PET-OMat-S+D3(BJ) (machine-learned potential) predicts that CuAlSe2 (copper aluminum diselenide) in P4_2/m has a mean atomic volume of 24 Å³/atom. When CuAlSe2 (I-42d) is measured, the volume is 21.54 Å³/atom (diffraction).
BEEF-vdW gives Pt4Pd6LiAg in I4/mmm a mean atomic volume of 16 Å³/atom.
DFT (PBEsol) predicts that TaVIr2O8 in Immm has a mean atomic volume of 11 Å³/atom.
HSEsol gives Ga4Al3N3Sb4 in R3m a mean atomic volume of 20 Å³/atom.
SevenNet-l3i5 (machine-learned potential) gives NbZn2Si in P4/mmm (remark: doubtful: it relaxed to a cell whose proportions differ from the given one's by over 8%) a mean atomic volume of 15 Å³/atom.
DFT (r2SCAN) gives CaGe in Cmcm a mean atomic volume of 25 Å³/atom.
DFT (r2SCAN) gives KRhS2 in P-3m1 a mean atomic volume of 20 Å³/atom.
DFT (PBEsol) predicts that In5As4Sb in R3m (+0.75% [11-20] uniaxial strain) has a mean atomic volume of 30 Å³/atom.